First-principles data

CoMg3O8Si2 [Pmc21, no. 26]
functional: GGA-PBEsol
formation energy per atom: -2.6 eV atom⁻¹

calcite-type GaBO3 [R-3c], -0.5% uniaxial strain along [1-100]
functional: PET-OMAD-S (machine-learned potential)
ΔE vs. the undeformed cell: 0.225 meV atom⁻¹
uniaxial stress (tension positive): -1.692 GPa

BaNbO2S [P4/mmm]
functional: GGA-PBE
remark: doubtful: it includes the strain energy of another functional's geometry
formation energy per atom: -2.2 eV atom⁻¹

C4Nb3Ta [C2/m, no. 12], at p = 4.5 GPa
functional: GGA-PBEsol
average volume per atom: 11 Å³ per atom

Al2InN4Sc [P3m1, no. 156]
functional: GGA-PBE
bulk elastic modulus: 155 GPa

Al4NiPt3 [R3, no. 146], biaxial ε_∥ = -1.2%, (0001) plane
functional: GGA-PBEsol
average volume per atom: 14 Å³ per atom

PbSi9 [R3m, no. 160]
functional: GFN1-xTB (tight binding)
average volume per atom: 24 Å³ per atom

S3SeSnZr [P3m1, no. 156], uniaxial strain ∥ [1-100]: +1.5%
functional: vdW-DF
remark: doubtful
CBM effective mass: 0.47 m₀

rhombohedral Sb [R-3m], -1% biaxial strain in the (0001) plane
functional: PBE+D3
ΔE vs. the undeformed cell: 2.057 meV atom⁻¹
direction-averaged in-plane stress σ_ip (positive for tension): -0.980 GPa

ScB7N8 [Amm2]
functional: rev-vdW-DF2
average volume per atom: 10 Å³ per atom

KNbO2S [P4mm, no. 99]
functional: MACE-MPA-0 (machine-learned potential)
bulk elastic modulus: 64 GPa

BaNb2O9V2 [Cmc21, no. 36]
functional: PBE+U
magnetic moment: 0.3 Bohr magnetons per atom

Li13Sn5 [P-3m1, no. 164], at p = 3 GPa
functional: WC
density of states within about 0.4 eV of the Fermi energy: 0.178 states/eV per atom

InGaAlSb3 [P3m1]
functional: GGA-PBEsol
average volume per atom: 31 Å³ per atom

C6Si5Ti [P3m1, no. 156]
functional: GGA-PBEsol
bulk elastic modulus: 211 GPa

C5Ge2Si5 [Cm, no. 8], at p = 12 GPa
functional: GGA-PBE
remark: doubtful: the cells may differ in a second way, such as a distortion that only some of them made, so their differences needn't come from the stated change
density of states within about 0.4 eV of the Fermi energy: 0.269 states/eV per atom

LuBiGa2O6 [P4/mmm]
functional: MACE-MPA-0 (machine-learned potential)
average volume per atom: 11 Å³ per atom

S2Se2SnZr [Pm, no. 6]
functional: PBE+D3(BJ)
formation energy per atom: -0.9 eV atom⁻¹

CaP2Zn2 [P-3m1, no. 164], biaxial ε_∥ = +2%, (0001) plane
functional: PET-MAD-S 1.6 (machine-learned potential)
ΔE vs. the undeformed cell: 7.367 meV atom⁻¹
direction-averaged in-plane stress σ_ip (positive for tension): 2.986 GPa

CrN2Zr [P4/mmm, no. 123]
functional: WC
magnetic moment: 0.7 Bohr magnetons per atom

Mg2Sn (magnesium stannide) [Fm-3m, no. 225], in the Mg2Pb lattice
functional: GGA-PBEsol
density of states within about 0.2 eV of the Fermi energy: 0.101 states/eV per atom

alpha-quartz germanium dioxide [P3121, no. 152], uniaxial strain ∥ [11-20]: +0.75%
functional: GGA-PBE
mean transverse normal strain: -0.155 %

C3Ge2Pb5 [P3m1, no. 156], at p = 4.5 GPa
functional: GGA-PBEsol
density of states within about 0.2 eV of the Fermi energy: 0.270 states/eV per atom

rock-salt HfN [Fm-3m], -2.4% biaxial strain in the (001) plane
functional: GGA-PBE
average volume per atom: 11 Å³ per atom
expt.: unstrained HfN (Fm-3m): volume = 11.53 Å³/atom (diffraction)

In3Al5P8 [P3m1]
functional: r²SCAN
hole effective mass (harmonic mean over directions): 0.391 m₀

MgO4Zn3 [Amm2, no. 38], uniaxial strain ∥ [100]: +2%
functional: PBE0@PBE
computed VBM–CBM gap: 3.8 eV
expt.: Mg0.25Zn0.75O (alloy, wurtzite, P63mc): band gap = 3.8 eV (film, 300 K, optical absorption)

Zr2AlN [P63/mmc]
functional: GGA-PBEsol
average volume per atom: 16 Å³ per atom

ZrTiSn2S8 [P2/m], -0.8% biaxial strain in the (001) plane
functional: PBE+D3(BJ)
distance from S to its farthest first-shell neighbor: 2.621 Å
strain component in the direction normal to (001): 0.684 %

BiSeI (bismuth selenoiodide) [Pnma, no. 62]
functional: PBE+D3(BJ)
distance from Bi to its farthest first-shell neighbor: 2.863 Å

Ge3N8Zr3 [C2, no. 5], biaxial ε_∥ = -1%, (100) plane
functional: r²SCAN
length of lattice vector a: 9.672 Å
b: 7.481 Å
cell length c: 6.724 Å
density: 5.636 g/cm³
average distance from each atom to its closest neighbor: 1.887 Å
shortest bond length from Zr to its first coordination sphere: 2.016 Å

AsGaInP [P3m1, no. 156]
functional: PET-OMat-S (machine-learned potential)
average volume per atom: 25 Å³ per atom

Cs2S3 (dicesium trisulfide) [Cmc21, no. 36]
functional: GGA-PBEsol
formation energy per atom: -0.9 eV atom⁻¹